Calculated properties

* 4H-Ge in P63/mmc, -1% biaxial strain in the (0001) plane: PET-OMAD-S (machine-learned potential) cell volume per atom 22.4 A^3/atom; vs lab value: unstrained Ge (Fd-3m): volume = 22.64 Å³/atom (298 K, diffraction)
* tetragonal Li₂Be₂CS in P4mm: SevenNet-0 (machine-learned potential) cell volume per atom 9.9 A^3/atom
* tetragonal TaZrC₂ in P4/mmm: LDA cell volume per atom 11.5 A^3/atom
* otavite (cadmium carbonate) in R3̄c: PBE cell volume per atom 12.1 A^3/atom; vs lab value: volume = 11.39 Å³/atom (diffraction)
* hexagonal Nb₂SiAs in P6₃/mmc: PBEsol cell volume per atom 17.1 A^3/atom
* WRuO4 in Cmmm: PBEsol cell volume per atom 10.7 A^3/atom
* Fe2PdAs in I-4: PBE cell volume per atom 13.8 A^3/atom
* orthorhombic barium orthosilicate in Pnma, 3 GPa: PBEsol cell volume per atom 15.1 A^3/atom; vs lab value: Ba2SiO4 (Pnma) at ambient pressure: volume = 15.84 Å³/atom (diffraction)
* hexagonal Nb₅Si₃ (pentaniobium trisilicide) in P6₃/mcm, (112̄0) biaxial strain, ε = -3%: r2SCAN cell volume per atom 15.6 A^3/atom; vs lab value: unstrained Nb5Si3 (I4/mcm): volume = 15.91 Å³/atom (diffraction)
* Pb4S3Se in R-3m, at 3 GPa: PW91 cell volume per atom 26.7 A^3/atom
* B1 indium(III) nitride, +0.75% axial strain in the [001] direction: MACE-MPA-0 (machine-learned potential) cell volume per atom 13.0 A^3/atom; vs lab value: unstrained InN (P63mc): volume = 15.39 Å³/atom (diffraction)
* monoclinic AgH₄SbO₄ in P2/m: MACE-MPA-0+D3(BJ) (machine-learned potential) cell volume per atom 10.6 A^3/atom
* orthorhombic Pd₃Cu in Cmmm, (001) biaxial strain, ε = -1.6%: MEAM (force field) cell volume per atom 13.7 A^3/atom
* trigonal CdZn₅O₆ in P3m1: r2SCAN+rVV10 cell volume per atom 12.3 A^3/atom
* orthorhombic HgTe₂I in Pmma: WC cell volume per atom 32.2 A^3/atom
* orthorhombic CoCu₂Al₂ in Imm2: MACE-MPA-0 (machine-learned potential) cell volume per atom 12.7 A^3/atom